Within r²SCAN, Ce5Ga2Ge (I4/mcm, tetragonal) is found to have a formation energy per atom of -0.58 eV atom⁻¹. Within r²SCAN, CuHgInTe3 (Cm, monoclinic) is found to have a theoretical energy gap of 0.00 eV. Pa3Te (Pm-3m, cubic) (at: R) was studied in PBEsol, harmonic, where its lowest Γ-point optical phonon frequency (PBEsol, negative if imaginary) equals 113 cm^-1, its PBEsol wavenumber of the highest mode at q = 0 with no LO-TO correction equals 171 cm^-1, its lowest cell-doubling zone-boundary phonon frequency from PBEsol (imaginary frequencies given as negative) equals 24 cm^-1, its most negative imaginary-mode wavenumber calculated with the PBEsol functional (0 if none) equals 0 cm^-1, its highest phonon frequency calculated with PBEsol equals 176 cm^-1 and its mean vibrational frequency calculated with the PBEsol functional equals 113 cm^-1. Zn3Te2Se (Cc, monoclinic) was studied in Boltzmann equation in r2SCAN, where its fraction of the phonon thermal conductivity carried by interband tunneling at 300 K (r2SCAN BTE) equals 1.61 %, its κ_L anisotropy (max/min) at 300 K from the r²SCAN phonon BTE equals 1.13, its lattice contribution to the thermal conductivity along the least conducting axis at 300 K, calculated by solving the BTE with the r²SCAN functional equals 9.80 W m-1 K-1, its mean relative phonon linewidth at 300 K (BTE, r2SCAN) equals 0.91 % and its mean phonon thermal conductivity at 300 K calculated with the r2SCAN functional equals 10.5 W m-1 K-1. Within r2SCAN+D4, with independent particles, 1T-HfTe2 (P-3m1, trigonal) (gap: HSE06, wavelength: 248, period: 100, width: 30, height: 225) is found to have a n_film(248 nm) of 2.54 and a film extinction coefficient at 248 nm of 1.78. Within r²SCAN, Mg2VN3 (Cmc21) is found to have a hydrostatic charge constant (d_h) of 8.5 pC/N, a lowest principal piezoelectric d coefficient (E ∥ polar axis) of -13.8 pC/N, a largest shear piezoelectric strain constant of 36.5 pC/N and a maximum thickness-shear mode (TSM) coupling k² of 21.9 %. Within r²SCAN, the ordered AlSb0.5As0.5 (113) surface (P-4m2, tetragonal) is found to have a specific surface energy of 0.80 J m-2. Within r²SCAN, the Rb2CrO4 (010) surface (Pnma, orthorhombic) (spin polarization neglected) is found to have a specific surface energy of 0.29 J m-2. AgGaO2 (Pna21, orthorhombic) was studied in r2SCAN+rVV10, where its shear modulus G equals 15 GPa and its Young's modulus E equals 42 GPa. Within rev-vdW-DF2, 1T-TiTe2 (P-3m1) is found to have a total magnetic moment per atom of 0.00 μ_B/atom. Within r2SCAN with the gap of HSE06, with independent particles, cubic perovskite KPaO3 is found to have a film extinction coefficient at 365 nm of 0.00 and a n_film(365 nm) of 2.01. EuRu2CP (Cmcm) was studied in r²SCAN, where its volume equals 15.0 Å³ per atom. Ba2Cu2ThS5 (C2/m, monoclinic) was studied in r2SCAN+rVV10, where its shear modulus G equals 32 GPa and its Young's modulus E equals 81 GPa. β-HfMo2O8 was studied in the Bethe-Salpeter equation for an X-ray absorption spectrum (on r2SCAN's bands) (remark: at one of O's 4 sites), where its O K-edge XANES first-peak cross section (BSE) equals 1.23 Mb. In the lab, Zn (P63/mmc) shows a volume of 15.21 Å³/atom (diffraction). Within r²SCAN, hcp Zn is found to have a volume of 14.3 Å³ per atom. Cu2Ga2Se3S (C2, monoclinic) was studied in r2SCAN+rVV10, where its largest longitudinal-mode acousto-optic figure of merit equals 54.90 10⁻¹⁵ s³/kg, its maximum Brillouin figure of merit n⁷p²/(ρv) equals 646.2 10⁻⁹ m² s/kg, its pressure coefficient of the mean refractive index equals -15.47 10⁻³ per GPa and its highest photoelastic stress coefficient equals 35.44 per TPa. AgInSnS4 (Imma, orthorhombic) was studied in r2SCAN+rVV10, where its phonon thermal conductivity κ_ph in the direction where it is highest, from the Boltzmann equation with r2SCAN at 300 K equals 2.59 W m-1 K-1. 3R-ZrCl2 was studied in r2SCAN+rVV10, where its κ_L along a at 300 K (BTE, r2SCAN) equals 37.10 W m-1 K-1, its r2SCAN lattice thermal conductivity κ_L in the b direction at 300 K from the phonon Boltzmann equation equals 37.10 W m-1 K-1, its c-axis lattice thermal conductivity at 300 K from the Boltzmann transport equation with r2SCAN equals 1.89 W m-1 K-1, its phonon mean free path at which the normalized cumulative κ_L reaches 0.5 (BTE with r2SCAN, T = 300 K) equals 66.5 nm, its r2SCAN-BTE orientationally averaged lattice thermal conductivity at 300 K in the isotopically pure limit equals 27.81 W m-1 K-1 and its proportion of heat-carrying phonon scattering due to four-phonon interactions in an r2SCAN BTE calculation at 300 K equals 4.1 %. Within r²SCAN, SrAlGe (P-6m2, hexagonal) is found to have a total magnetic moment per atom of 0.00 μ_B/atom. SrYScTe4 (P2/m) was studied in r2SCAN with independent particles and HSE06's gap, where its spread of the absorption onset energy E_onset between polarisations equals 0.41 eV, its ion-clamped dielectric constant within the independent-particle approximation (IPA) equals 7.60, its theoretical maximum solar cell efficiency for a film 500 nm thick equals 13.0 % and its linear absorption coefficient at a wavelength of 589 nm equals 4.19 per μm. Within r2SCANh, LuInO3 (P63cm, hexagonal) is found to have an electronic contribution to the dielectric constant of 3.93, a frequency of the lowest Γ-point optical mode of 62 cm^-1 and a highest optical phonon frequency for q → 0 including the nonanalytic term of 659 cm^-1. LaBiTe (P4/nmm, tetragonal) was studied in r2SCAN+rVV10, where its formation energy per atom equals -1.43 eV atom⁻¹. CdGa4P4S (R3m, rhombohedral) was studied in HSE06, where its theoretical direct gap E_g^dir equals 2.41 eV. Within HSE06, MgHfN2 (I41/amd, tetragonal) is found to have a formation energy per atom of -1.54 eV atom⁻¹. Within linear response in r2SCAN, Sc5HfN6 (C2/m, monoclinic) is found to have an electron-phonon interaction constant λ of 0.22. The (105) surface of Hf3CN2 (Immm) was studied in r²SCAN, where its work function equals 2.31 eV. Within HSE06, Sc2TeO6 (P321, trigonal) is found to have a theoretical direct gap E_g^dir of 5.07 eV. Within r2SCAN+U, Ho2NiMnO6 (P21/c) (remark: 4f moments left out) is found to have a total magnetic moment per atom of 0.50 μ_B/atom. CuMnVO4 (Cmcm, orthorhombic) (gap: HSE06, wavelength: 589, thickness: 500) was studied in r2SCAN+U with independent particles and HSE06's gap, at 589 nm, where its real part of the refractive index at 589 nm (provided the direct gap exceeds the photon energy) equals 2.67 and its optical birefringence at λ = 589 nm (provided ħω is below the direct bandgap) equals 0.684. Experimentally, Li2Si2O5 (Ccc2) has a density of 2.454 g/cm³ (orthorhombic). Li2Si2O5 (Ccc2, orthorhombic) was studied in HSE06, where its theoretical direct gap E_g^dir equals 7.23 eV, its crystallographic density D_x equals 2.44 g cm⁻³ and its energy relative to the most stable decomposition products equals -3 meV/atom. Within HSE06, CuAlSeS (I212121, orthorhombic) is found to have a κ_lat (a axis, 300 K, HSE06 BTE) of 4.99 W m-1 K-1, a HSE06-BTE κ_l ∥ b at 300 K of 4.63 W m-1 K-1, a c-axis lattice thermal conductivity at 300 K from the Boltzmann transport equation with HSE06 of 5.09 W m-1 K-1, a phonon mean free path at which the normalized cumulative κ_L reaches 0.5 (BTE with HSE06, T = 300 K) of 141.2 nm, a mean phonon thermal conductivity κ_ph at 300 K for isotopically pure material (Boltzmann transport, HSE06) of 4.94 W m-1 K-1 and a relative contribution of four-phonon processes to the scattering of heat-carrying modes at 300 K, from the Boltzmann transport equation with HSE06 of 14.0 %. Within HSE06, Ti3SnO8 (P2, monoclinic) is found to have a theoretical energy gap of 4.01 eV.